Experimentally, unstrained AlN (wurtzite, P63mc) has a band gap of 6.3 eV (298 K). GGA-PBEsol predicts that 2H-AlN (under uniaxial strain of +2.4% in the [0001] direction, other dimensions fixed) has a computed E<sub>g</sub> (direct) of 4.016 eV.
Experiment gives SnSe2 (CdI2 type (C6), P-3m1) a smallest direct gap of 1.62 eV (direct transition, optical absorption). HSE06@PBE predicts that cubic SnSe<sub>2</sub> (Fd-3m, cubic) has a computed E<sub>g</sub> (direct) of 1.060 eV.
GGA-PBEsol gives an ultrathin sheet of CdSc<sub>2</sub>Se<sub>4</sub> a computed E<sub>g</sub> (direct) of 1.357 eV.
HSE06@PBE gives cubic perovskite CsCdF3 (Pm-3m) (+1.2% uniaxial strain along [001]) a computed E<sub>g</sub> (direct) of 6.575 eV.
GW (G0W0@PBEsol) gives Hf3TiO8 (P2/m) (at 3 GPa) a computed E<sub>g</sub> (direct) of 4.120 eV.
PBEsol0 gives tetragonal YScAl<sub>2</sub>O<sub>6</sub> (I-42m, tetragonal) a computed E<sub>g</sub> (direct) of 5.368 eV.
HSE06@PBE gives monoclinic B<sub>4</sub>N<sub>3</sub>P (Cm, monoclinic) ((001) in-plane biaxial strain of +0.75%) a computed E<sub>g</sub> (direct) of 3.042 eV.
As measured, unstrained SiO2 (P42/mnm) has an optical gap of 8.75 eV (single crystal, 290 K, optical absorption threshold). DFT-LDA predicts that triclinic SiO<sub>2</sub> (P1, triclinic) ((001) in-plane biaxial strain of -2%) has a computed E<sub>g</sub> (direct) of 6.974 eV.